First-principles data

Li₂VO₃ [Fddd, orthorhombic] by r2SCAN+U => theoretical minimum direct band gap 1.50 eV
chlorine oxide trifluoride [P2₁/m, monoclinic] by diffusion Monte Carlo on cohesion (with LDA's fixed nodes) => diffusion Monte Carlo cohesive energy 1.58 eV atom⁻¹
Li₈Sb₂S₇ [P2, monoclinic] by r²SCAN => net spin moment 0.0 μB/atom
Li4VO4F [Cc] by GGA-PBE => cell volume per atom 11 Å3/atom
WCrPt₂ [Pmm2, orthorhombic] by r²SCAN => formation energy from the elements -0.3 eV atom⁻¹
Ba₃CdTiN₄ [P4/nmm, tetragonal] by r²SCAN => cell volume per atom 20 Å3/atom
CuNiF₄ [I4₁md, tetragonal] by r²SCAN => max. AM spin splitting 0.12 eV, mean altermagnetic spin-splitting energy ⟨ΔE⟩ 0.023 eV, energy gain of the most stable altermagnetic configuration over the lowest non-altermagnetic one 11.3 meV per magnetic atom
Ba₂La₂Th₂O₉ [C2/m, monoclinic] by r²SCAN => theoretical energy gap 4.0 eV
RbMoReAs2 [P-6m2] by HSE => theoretical minimum direct band gap 0.62 eV
TlPbGaF₆ [P3, trigonal] by GGA-PBE => density 6.97 g/cm³, E_compound − E_competing phases 48 meV atom⁻¹, cohesive energy (E_coh) 3.94 eV atom⁻¹
MnNiGe [F4̄3m, cubic] by r²SCAN => theoretical energy gap 0.0 eV
CsCl-type manganese monoxide by r2SCAN+U => largest atomic magnetic moment 4.30 Bohr magnetons, saturation magnetization 0.00 T, energetic preference for ferromagnetism over the lowest-lying alternative ordering -218 meV per magnetic atom [observed: MnO (rocksalt with rhombohedral distortion below the Neel temperature, Fm-3m): ordered moment = 4.892 μB (for Mn)]
LiMoO2 [F-43m] by r²SCAN => formation energy from the elements -2.1 eV atom⁻¹
LiIrSi [P4/nmm, tetragonal] by r²SCAN => formation energy from the elements -0.6 eV atom⁻¹
LiTi₂V₂O₆ [R3̄, rhombohedral] by r²SCAN => density 4.65 g/cm³, E_compound − E_competing phases 53 meV atom⁻¹, cohesive energy (E_coh) 6.17 eV atom⁻¹
RbLuTiO₄ [P4/nmm, tetragonal] by GGA-PBE => density 6.07 g/cm³, E_compound − E_competing phases 51 meV atom⁻¹, cohesive energy (E_coh) 6.17 eV atom⁻¹